[r2SCAN+rVV10] TlReO4 [I41/a]: mean atomic volume = 18 Å3/atom [experimental value: TlReO4 (P21/c): volume = 18.22 Å³/atom (diffraction)]
[r2SCAN+rVV10] Cs2PdBi2 [Cmcm]: frequency of the lowest-lying optic mode at the zone centre = 28 cm⁻¹, top of the phonon spectrum at Γ with the LO–TO correction applied = 194 cm⁻¹
[HSE06] defect pyrochlore potassium tantalate: theoretical band gap E_g = 4.8 eV [experimental value: band gap = 4.6 eV (powder)]
[r2SCAN] Ba3OBr4 [Amm2]: magnetic moment = 0.0 μ_B/atom
[HSE06+D3] SbAs (antimony arsenide) [P63mc]: optical dielectric constant = 9.31, frequency of the lowest-lying optic mode at the zone centre = -23 cm⁻¹, top of the phonon spectrum at Γ with the LO–TO correction applied = 265 cm⁻¹ [experimental value: SbAs (alloy, R3m): electronic permittivity = 41.6 (Drude fit to room-temperature infrared reflectivity)]
[PBEsol, of the electrons alone] BaHgO2 [P21212]: real part of the refractive index = 2.101, linear birefringence = 0.208
[r2SCAN] Ba2PtRhN2 [Pmmm]: magnetic moment = 0.0 μ_B/atom
[r2SCAN] SrGa2O4 (strontium gallate) [Pnma]: magnetic moment = 0.0 μ_B/atom